With DFT (PBE), we obtain for pyrite-type PdS2 (Pa-3) a crystallographic density Dx of 5.350 g cm⁻³, a mean nearest-neighbour (NN) spacing of 2.215 angstrom, an a of 5.960 angstrom and a S-site bond length averaged over the 4 nearest neighbours of 2.412 angstrom. In experiments on PdS2 (orthorhombic, Pbca), the density is 4.71 g/cm³.

With SCAN, we obtain for δ-TiH2 (Fm-3m) (+2.4% uniaxial strain along [111]) a density of states N(E) averaged over approximately EF ± 0.2 eV of 0.442 states/eV per atom, a mean Fermi speed of 2.067 10⁵ m/s, an E(ε) − E(0) of -1.880 meV atom⁻¹ and a σ (uniaxial, tension positive) of -1.569 GPa.

Calculations on FeCoB2 (I-4m2) with AM05 (remark: doubtful: it includes the strain energy of another functional's geometry) yield an E_f of -0.4 eV atom⁻¹.

Calculations on hexagonal InBiLa2O6 (#187) with revPBE yield a theoretical bandgap energy of 1.4 eV.

With SevenNet-l3i5+D3(BJ) (machine-learned potential), we obtain for rhombohedral SnHfZn2O6 (#146) (+0.5% [11-20] uniaxial strain) an E(ε) − E(0) of 0.182 meV atom⁻¹ and a σ (uniaxial, tension positive) of 1.006 GPa.

With CHGNet 0.3.0 (machine-learned potential), we obtain for CuMnO2 (P-1) a volume per atom of 12 Å³/atom. When CuMnO2 (C2/m) is measured, the volume is 11.38 Å³/atom (diffraction).

With DFT (PBE), we obtain for cadmium ferrite (Fe2CdO4) (remark: not the ground state; doubtful) a density of states N(E) averaged over approximately EF ± 0.4 eV of 0.613 states/eV per atom.

With DFT (PBE), we obtain for monoclinic PbSnGeSi3N8 (#6) (biaxial ε∥ = -2%, (001) plane) a d_max from Pb to its first coordination shell of 2.248 angstrom and a strain perpendicular to the (001) plane of 1.386 %.

Calculations on monoclinic RhMnSb6 (#12) with DFT (PBEsol) yield a magnetic moment of 0.2 μB/atom.

Calculations on monoclinic Mo3TiN4 (#10) with DFT (PBE) yield a density of states N(E) averaged over approximately EF ± 0.2 eV of 0.431 states/eV per atom.

With MACE-MPA-0 (machine-learned potential), we obtain for CsCl-type AlFe (+2% [001] uniaxial strain) (remark: without LO-TO splitting) a highest phonon wavenumber at q = 0 (without LO–TO splitting) of 294 cm-1.

With rev-vdW-DF2, we obtain for MnPtP (P-62m) (remark: doubtful: it includes the strain energy of another functional's geometry) an E_f of -0.3 eV atom⁻¹.

With DFT (PBE), we obtain for NiPt (R-3m) (spins ferromagnetic) (remark: doubtful: it includes the strain energy of another functional's geometry) an E_f of 0.0 eV atom⁻¹. As measured, NiPt (P4/mmm) has a formation enthalpy of -19 kJ/mol (298 K, calorimetry).

With DFT (PBE), we obtain for half-Heusler LaPtBi (F-43m) a polycrystalline shear modulus in the Voigt-Reuss-Hill approximation of 32.39 GPa, an E_Hill of 85.31 GPa, an elastic stiffness coefficient c11 of 134.1 GPa, an elastic stiffness coefficient c12 of 49.51 GPa, an elastic stiffness coefficient c44 of 27.07 GPa and a Voigt-Reuss-Hill Poisson ratio ν_VRH of 0.317.

Calculations on tetragonal NbHfO4 (#115) (-4.5% [100] uniaxial strain) with WC yield a density of states N(E) averaged over approximately EF ± 0.2 eV of 0.677 states/eV per atom.

With GFN1-xTB (tight binding), we obtain for monoclinic ZrSi2N4 (#6) (-3.6% [010] uniaxial strain) a volume per atom of 12 Å³/atom.

Calculations on cubic AlNiFeRu (#216) with PET-OMat-S (machine-learned potential) yield a volume per atom of 13 Å³/atom.

With rVV10, we obtain for ScVBr6 (P-31m) (+2% uniaxial strain along [1-100]) an a of 6.615 angstrom, a unit cell dimension c of 6.382 angstrom, a crystallographic density Dx of 4.001 g cm⁻³, a mean nearest-neighbour (NN) spacing of 2.586 angstrom, a d_min(V–first shell) of 2.572 angstrom and a d_max from V to its first coordination shell of 2.576 angstrom.

Calculations on trigonal ordered In0.5Ga0.5P (#156) (biaxial ε∥ = +1.6%, (0001) plane) with DFT (PBE) yield a volume per atom of 24 Å³/atom.

With DFT (r2SCAN), we obtain for HfZrSiGe (Pm) a volume per atom of 18 Å³/atom.

With DFT (PBE), we obtain for hexagonal Co2OS (#187) (under 5 GPa pressure) a volume per atom of 10 Å³/atom.

Calculations on macedonite (TiPbO3) with SevenNet-0 (machine-learned potential) (remark: doubtful: it relaxed to a cell whose proportions differ from the given one's by over 8%) yield a relative energy E_rel (reference: I4/m structure) of 5.65 meV atom⁻¹.

Calculations on beta′-ZnAu ((001) biaxial strain, ε∥ = +2%, ε⊥ = 0) with DFT (PBE) yield a density of states N(E) averaged over approximately EF ± 0.2 eV of 0.250 states/eV per atom, a mean Fermi speed of 14.47 10⁵ m/s, an E(ε) − E(0) of 7.771 meV atom⁻¹ and a ⟨σ∥⟩ (tension positive) of 4.039 GPa.

With HSE06@PBE, we obtain for monoclinic Zn3Sb2S2Cl8 (#12) a theoretical min. direct gap of 3.784 eV.

With DFT (PBEsol), we obtain for tetragonal Al2NiRu (#123) (biaxial ε∥ = +1%, (110) plane) a strain perpendicular to the (110) plane of -0.586 %.

Calculations on orthorhombic SnSi5 (#44) with DFT (PBEsol) (remark: doubtful: the gap is so narrow that the bands may be inverted) yield a hole eff. mass (directional harmonic avg.) of 0.189 m₀.

With vdW-DF-C09, we obtain for rhombohedral CrBr3 (#148) ((0001) biaxial strain, ε∥ = -1.5%, ε⊥ = 0) a magnetic moment of 0.8 μB/atom. In the lab, unstrained CrBr3 (BiI3 type, R-3) shows a saturation moment per atom of 0.75 μB (saturation magnetization, easy axis c).

Calculations on orthorhombic Ge3HfO8 (#71) (+0.75% [010] uniaxial strain) with HSE06@PBE yield a theoretical min. direct gap of 3.327 eV.

With DFT (PBEsol), we obtain for orthorhombic PtTiSi (#62) (remark: without LO-TO splitting) a highest phonon wavenumber at q = 0 (without LO–TO splitting) of 451 cm-1.

With LDA (VWN), we obtain for an atomically thin sheet of ReMoS4 (biaxial in-plane strain ε = +3%) a density of states N(E) averaged over approximately EF ± 0.2 eV of 0.572 states/eV per atom.

With HSE06@PBE, we obtain for BaCaZr2O6 (Imm2) (+1.5% shear strain between [001] and [010]) a theoretical min. direct gap of 5.633 eV.

With PBEsol+U, we obtain for orthorhombic Ti3SrPb2O9 (#38) a theoretical min. direct gap of 2.675 eV.